First-principles data

strontium gold oxide (Sr3Au2O4) [Pmmn, orthorhombic] by DFT-r2SCAN -> net magnetic moment μ 0.00 μB per atom
LiBe4In4Al5Si6N20 [Pc] by G0W0 from r²SCAN -> calculated direct–fundamental quasiparticle gap difference (G₀W₀, electron–hole interaction neglected) 0.17 eV
HP3-SiS2 by r²SCAN+rVV10 -> net magnetic moment μ 0.00 μB per atom
TcBaSiO5 [Pnnm, orthorhombic] by DFT-r2SCAN -> D_calc 5.24 g/cc, energy relative to competing phases 62 meV atom⁻¹, atomization energy per atom 5.99 eV/atom
LuFe4Si2 [Cmmm] by DFT-r2SCAN -> D_calc 7.57 g/cc, atomization energy per atom 4.91 eV/atom, Fermi-level density of states 0.809 per eV per atom
titanium nickel arsenide (Ti3Ni3As) [Pmm2, orthorhombic], non-spin-polarized by DFT-r2SCAN -> D_calc 7.04 g/cc, atomization energy per atom 5.05 eV/atom, Fermi-level density of states 0.372 per eV per atom
rhodium oxide (Rh2O3) [R-3c, rhombohedral] by r²SCAN+U+rVV10 -> D_calc 8.03 g/cc; vs experimental value: density 8.2 g/cm³ (hexagonal, 298 K)
nickel boride (Ni5B3) [Pnma, orthorhombic] by DFT-r2SCAN -> D_calc 7.78 g/cc, energy relative to competing phases 70 meV atom⁻¹, atomization energy per atom 5.45 eV/atom, Fermi-level density of states 0.46 per eV per atom
Cs2SiF6 [Fm-3m, cubic] by diffusion Monte Carlo on cohesion (with LDA's fixed nodes) -> diffusion Monte Carlo cohesive energy 4.71 eV/atom
SrAcFeReO6 [P4/mmm] by r²SCAN+U -> max. atomic moment 3.83 μB, net magnetization 0.00 T, FM stabilisation energy against the most favourable competing order -337 meV per magnetic atom
Nb-In-Sn compound Nb7In3Sn3 [P-43m, cubic] by the learned potential PET-MAD, at its own relaxed structure and not DFT's -> V0 (MLIP-relaxed structure) 20.20 Å3/atom, ML-potential energy of formation for structures optimised with the same potential -0.034 eV/atom, MLIP energy above competing phases (MLIP-relaxed structures) 152 meV atom⁻¹
strontium manganese arsenide (SrMn2As2) [I4/mmm, tetragonal], (103) slab by DFT-r2SCAN -> γ_surf 0.64 J/m²
indium tin sulfide (In2SnS5) [P-1, triclinic] by r²SCAN+rVV10 -> atomic volume 23.9 Å3/atom
Ca2Fe3RuSi4 [P1], (10-1) surface by DFT-r2SCAN -> γ_surf 1.51 J/m²
calcium copper oxide (Ca3CuO4) [Pmmm, orthorhombic] by DFT-r2SCAN -> calculated energy gap 1.32 eV
mercury indium tin arsenide (HgIn2SnAs4) [I-42m, tetragonal] by r²SCAN+rVV10 -> net magnetic moment μ 0.00 μB per atom
manganese cobalt germanide (Mn3Co2Ge5) [P6/mmm, hexagonal] by DFT-r2SCAN -> heat of formation -0.07 eV/atom
cobalt nickel germanide (CoNi2Ge2) [Pmma, orthorhombic] by DFT-r2SCAN -> D_calc 8.66 g/cc, energy relative to competing phases 16 meV atom⁻¹, atomization energy per atom 4.55 eV/atom, Fermi-level density of states 0.51 per eV per atom
chromium tantalum selenide (Cr3TaSe8) [P6_3/mmc, hexagonal] by DFT-r2SCAN -> bulk modulus 27 GPa
indium sulfide (InS) [I4/mmm, tetragonal] by r²SCAN+rVV10 -> heat of formation -0.68 eV/atom; vs experimental value: InS (Pnnm): formation enthalpy -138 kJ/mol
Cu8GeSi3O16 [C222, orthorhombic], u: 10.3, double counting: following, bands: r2scan, kelvin: 600 by r²SCAN+DMFT at 600 K with U = 10.3 eV, paramagnetic -> largest dynamically screened local magnetic moment along a single axis in the paramagnetic phase (DMFT) 0.87 μB, largest DMFT instantaneous on-site magnetic moment (z component) 0.94 μB
Ti-Mo-Al compound Ti4MoAl [P3m1, trigonal] by DFT-PBEsol -> D_calc 5.52 g/cc, energy relative to competing phases 75 meV atom⁻¹, Fermi-level density of states 0.95 per eV per atom
vanadium aluminum carbide (VAl3C3) [P6_3/mmc, hexagonal] by DFT-r2SCAN -> net magnetic moment μ 0.00 μB per atom
Ge2Sb2Po5 [P-3m1, trigonal] by r²SCAN+D4 -> net magnetic moment μ 0.00 μB per atom
copper nickel aluminum sulfide (Cu7NiAl8S16) [P-4m2, tetragonal] by DFT-PBEsol -> bulk modulus 93 GPa
rhodium tungsten oxide (Rh2WO6) [P-31m, trigonal] by r²SCANh -> calculated energy gap 0.91 eV
titanium gold antimonide (Ti3AuSb5) [P2_1/m, monoclinic] by r²SCAN+rVV10 -> D_calc 8.31 g/cc, energy relative to competing phases 72 meV atom⁻¹, atomization energy per atom 4.00 eV/atom, Fermi-level density of states 0.58 per eV per atom
AlPO4 [Fmmm, orthorhombic] by DFT-r2SCAN -> electronic dielectric permittivity εel (r2SCAN meta-GGA) 2.00; vs experimental value: AlPO4 (P3221): electronic permittivity 2.32 (in the basal plane, optical value quoted from Weber's handbook)
tetragonal TlInSe2 [I4/mcm] by optB86b-vdW -> D_calc 7.07 g/cc, energy relative to competing phases -41 meV atom⁻¹; vs experimental value: density 7.18 g/cm³ (tetragonal, single crystal, 293 K)
Mn3TiN3 [P2/m] by DFT-r2SCAN -> net magnetic moment μ 0.01 μB per atom
iron aluminum vanadium oxide (Fe2AlVO6) [R3, rhombohedral] by DFT (HSE06) -> energy gap Eg of the HSE06 starting point for one-shot GW 2.33 eV
Sc-Mg-Ag compound Sc4Mg3Ag3 [P4mm, tetragonal] by PET-MAD, harmonic, on a structure that the potential relaxed and DFT didn't -> lowest zone-center optical phonon frequency (MLIP, imaginary shown as negative) 33 1/cm, MLIP highest zone-center phonon frequency without the non-analytical correction 264 1/cm, lowest cell-doubling zone-boundary phonon frequency (MLIP, imaginary modes shown as negative) 26 1/cm, frequency of the most unstable phonon mode with a machine-learned interatomic potential (negative, or 0 if all modes are stable) 0 1/cm, upper limit of the phonon spectrum predicted by an ML potential 265 1/cm, mean phonon frequency ⟨ω⟩ (MLIP) 149 1/cm